{"compound": "L10 PtV", "system": "-2% (001) biaxial strain", "measured": "unstrained PtV (P4/mmm): a = 2.694, c = 3.88 Å (diffraction)", "method": "r2SCAN meta-GGA", "lattice constant a [Å]": 2.631, "lattice constant c [Å]": 3.941, "density [g/cm³]": 14.98, "mean distance to the nearest neighbour [Å]": 2.631, "shortest distance from Pt to its first shell of neighbours [Å]": 2.631, "longest distance from Pt to its first shell of neighbours [Å]": 2.710}
{"compound": "trigonal Cl2OZn2", "space_group": "P-3m1", "method": "PBEsol+D3", "formation energy [eV per atom]": -1.17}
{"compound": "rhombohedral F6OsRb", "space_group": "R-3m", "system": "using the CsOsF6 cell parameters", "method": "GGA-PBEsol", "remark": "without LO-TO splitting", "highest zone-center phonon frequency [cm⁻¹]": 659}
{"compound": "tetragonal ordered Ba0.75Ca0.25", "space_group": "P4/mmm", "method": "DFT-LDA", "remark": "doubtful: the average over energy may be far from the value at the Fermi level itself, and can even change the other way", "density of states within about 0.2 eV of the Fermi level [states/eV per atom]": 1.409}
{"compound": "rhombohedral AgAl3Ti2", "space_group": "R-3m", "method": "HSE06 hybrid DFT", "formation energy [eV per atom]": -0.31}
{"compound": "trigonal Hf2S6Sn", "space_group": "P-3m1", "method": "HSE06 hybrid DFT", "calculated smallest direct gap [eV]": 2.575}
{"compound": "hexagonal CdCsP", "space_group": "P6_3/mmc", "method": "DFT-LDA", "remark": "without LO-TO splitting", "highest zone-center phonon frequency [cm⁻¹]": 283}
{"compound": "Cu3Au-type PbPt3", "method": "DFT-LDA", "density of states within about 0.2 eV of the Fermi level [states/eV per atom]": 0.292, "mean Fermi velocity [10⁵ m/s]": 3.040}
{"compound": "hexagonal CsNbS2", "space_group": "P-6m2", "method": "GGA-PBEsol", "volume [Å³ per atom]": 21.6}
{"compound": "FeSi-type AlPd", "system": "shear strain of +2.25% between the [110] and [001] directions", "method": "MS-PBEl", "calculated band gap [eV]": 0.00}
{"compound": "CaCr2As2", "space_group": "P-3m1", "method": "GGA-PBEsol", "remark": "not the ground state; without LO-TO splitting", "highest zone-center phonon frequency [cm⁻¹]": 257}
{"compound": "tetragonal Cu2Hf2Pd", "space_group": "I4/mmm", "method": "r2SCAN meta-GGA", "elastic constant C33 [GPa]": 180.7, "elastic constant C44 [GPa]": 46.29, "Poisson's ratio (Hill average)": 0.417}
{"compound": "cubic NiPt2Ru", "space_group": "Fm-3m", "method": "DFT-LDA", "density of states within about 0.2 eV of the Fermi level [states/eV per atom]": 1.431, "mean Fermi velocity [10⁵ m/s]": 2.524, "spin polarisation near the Fermi level [%]": -14.02, "largest spin moment on one atom [μB]": 0.980}
{"compound": "trigonal Li3S3Sc2Te3Y", "space_group": "P31m", "system": "-0.8% (10-10) biaxial strain", "method": "HSE06 hybrid DFT", "remark": "without LO-TO splitting", "highest zone-center phonon frequency [cm⁻¹]": 397}
{"compound": "rhombohedral AgCl6Ta", "space_group": "R-3", "system": "+0.75% (0001) biaxial strain", "method": "GGA-PBEsol", "remark": "without LO-TO splitting", "highest zone-center phonon frequency [cm⁻¹]": 372}
{"compound": "tetragonal NY2", "space_group": "I4_1/amd", "method": "r2SCAN meta-GGA", "lattice constant a [Å]": 4.833, "lattice constant c [Å]": 10.69, "density [g/cm³]": 5.100, "mean distance to the nearest neighbour [Å]": 2.426}